Cs2Na2B10O17 (C2/c): theory against experiment

Volume. Calculations give 11.94 Å³/atom with r²SCAN+rVV10 and 12.3 Å³/atom with r²SCAN. Experiment gives 12.22 Å³/atom (diffraction).